Mo<sub>3</sub>Re in P4/mmm, neutral point defect V<sub>Mo</sub> (next to 4 Mo and 4 Re), 32-site supercell / r²SCAN / density of states within about 0.4 eV of the Fermi energy: 0.717 states/eV per atom
zinc-blende ZnS in F-43m, Br substituting for S, 1 in 16 / PBE / calculated largest E<sub>g</sub> near the Fermi energy: 2.066 eV / calculated electronic gap between occupied and empty levels: 0.000 eV [experiment: undoped ZnS (cubic, F-43m): band gap = 3.68 eV (298 K)]
Hf<sub>8</sub>C<sub>5</sub> in R-3m / MACE-MPA-0 (machine-learned potential) / volume per atom: 15.2 Å³/atom
TiIrO4 in Cmmm, N substituting for O (next to 2 Ir and 1 Ti), 12.5% N / r²SCAN / density of states within about 0.4 eV of the Fermi energy: 0.253 states/eV per atom
hexagonal TaSi<sub>2</sub> (0001), t<sub>film</sub> = 4.4 Å / PBE / ⟨d<sub>NN</sub>⟩: 2.576 Å / separation of the film's two opposite outermost atomic planes: 2.408 Å / closest atom–atom distance: 2.576 Å
MgHgSeTe (11-20) in R3m, t<sub>film</sub> = 8.9 Å / WC / EA: 4.04 eV
SrIn2As2 in P63/mmc, (11-20) surface, 8.6 Å film / PBEsol / calculated min. direct gap: 0.185 eV
CdHgZn<sub>2</sub>P<sub>2</sub>BrCl in Cm / PET-OMAD-S (machine-learned potential) / volume per atom: 25.1 Å³/atom
ordered In<sub>1.5</sub>Al<sub>0.5</sub>O<sub>3</sub> in R3 / r²SCAN / E<sub>form</sub>: -2.19 eV/atom
Rb2SnI6 in Fm-3m / PBEsol / crystal density: 4.640 g/cc / ⟨d<sub>NN</sub>⟩: 3.130 Å / length of lattice vector a: 11.46 Å / average distance d<sub>avg</sub> from Rb to the 12 nearest atoms: 4.051 Å [experiment: a = 11.6 Å (K2PtCl6 type)]
ordered Sn<sub>0.375</sub>Si<sub>0.625</sub> in P3m1 / r2SCAN+rVV10 / density of states within about 0.4 eV of the Fermi energy: 0.065 states/eV per atom
GaSb, (11-20) film, about 8 Å thick / LDA / ionization potential: 4.97 eV
Sn<sub>3</sub>Hf<sub>3</sub>S<sub>6</sub>Te<sub>4</sub>Se<sub>2</sub> in P3 / PBE+D3(BJ) / E<sub>form</sub>: -0.81 eV/atom
H4SnN2F2 in C2/m, sheet, 1 layer / r2SCAN+D3(BJ) / z<sub>max</sub> − z<sub>min</sub> of the atomic positions: 4.164 Å / length of lattice vector a: 3.277 Å / b: 10.36 Å
MoSiC<sub>2</sub> in P6<sub>3</sub>mc / PBE / density of states within about 0.4 eV of the Fermi energy: 0.463 states/eV per atom
Ni<sub>2</sub>In<sub>3</sub>, film, in (0001) orientation,, ca. 10 Å thick, outermost indium exchanged for gallium / PBEsol / ⟨d<sub>NN</sub>⟩: 2.523 Å / z<sub>max</sub> − z<sub>min</sub> of the atomic positions: 8.445 Å / shortest interatomic distance between a substituted site and the remainder of the film: 2.416 Å
Li<sub>2</sub>Si in R-3m / PBEsol / volume per atom: 16.6 Å³/atom
Ni<sub>2</sub>AuSn (110) in Fm-3m, t<sub>film</sub> = 8.8 Å / LDA / density of states within about 0.2 eV of the Fermi energy: 0.657 states/eV per atom
Al<sub>2</sub>TaNbN<sub>4</sub>O<sub>2</sub> in P1, point defect Si<sub>N</sub> (site 3 of 4), 1/12 substitution / PBE / calculated largest E<sub>g</sub> near the Fermi energy: 0.664 eV / calculated electronic gap between occupied and empty levels: 0.664 eV
wurtzite CdS (10-10) in P6<sub>3</sub>mc, t<sub>film</sub> = 14.3 Å / PBE / ionization potential: 5.90 eV [experiment: CdS (P63mc): ionisation energy = 7.26 eV (photoemission)]
ordered Sc<sub>0.75</sub>Al<sub>0.25</sub>N (010) in C2/m, t<sub>film</sub> = 7.8 Å / HSEsol / calculated bandgap energy: 1.66 eV
Ti2SiGeO8 in Immm / HSE06 / calculated bandgap energy: 2.80 eV
marcasite-type OsP2 in Pnnm / PBE0 / calculated largest E<sub>g</sub> near the Fermi energy: 2.170 eV / calculated electronic gap between occupied and empty levels: 2.170 eV [experiment: optical gap = 1.2 eV (ceramic, 298 K, approximate, sintered sample, diffuse reflectance)]
W<sub>6</sub>Re in P-1 / PBEsol / density of states within about 0.4 eV of the Fermi energy: 0.626 states/eV per atom
ordered Sc<sub>0.5</sub>Ga<sub>0.5</sub>N (10-10) in R-3m, t<sub>film</sub> = 4.5 Å / LDA (remark: doubtful: it includes the strain energy of another functional's geometry) / surface energy per unit area: 2.62 J/m2
ZrSeTe in P-6m2 / rev-vdW-DF2 / density of states within about 0.4 eV of the Fermi energy: 0.540 states/eV per atom
HfZrBr<sub>2</sub>Cl<sub>6</sub> in P1 / LDA (remark: doubtful: it includes the strain energy of another functional's geometry) / ΔE<sub>mix</sub> vs. P2 HfZrCl<sub>8</sub> and P2 HfZrBr<sub>8</sub>: 1.481 meV/atom
SnO<sub>2</sub> in P4<sub>2</sub>/nmc / PBE / largest normal-mode wavenumber at the simulation cell's Brillouin-zone center: 682.3 cm^-1
In<sub>2</sub>GaAlSb<sub>4</sub> in Pmm2 / PBEsol / VRH shear modulus G: 23.45 GPa / VRH-averaged elastic modulus E: 59.82 GPa / ν (Hill average): 0.276 / calculated Vickers hardness (empirical relation): 3.541 GPa / speed of sound (longitudinal, polycrystalline): 3.768 km s⁻¹ / aggregate shear-wave velocity V<sub>S</sub>: 2.097 km s⁻¹
ordered In<sub>0.5</sub>Al<sub>0.5</sub>As (11-20) in P3m1, t<sub>film</sub> = 10.4 Å / r²SCAN / EA: 3.86 eV
LuGaO<sub>3</sub> in C2/m, neutral point defect V<sub>O</sub> (site 2 of 3), 30-site supercell / PBE / calculated largest E<sub>g</sub> near the Fermi energy: 2.225 eV / calculated electronic gap between occupied and empty levels: 2.225 eV
WTaTe<sub>4</sub> in P-6m2, point defect Nb<sub>W</sub>, 1/4 substitution / MACE-MPA-0 (machine-learned potential) (remark: doubtful: it includes the strain energy of another functional's geometry) / substitution energy: -0.87 eV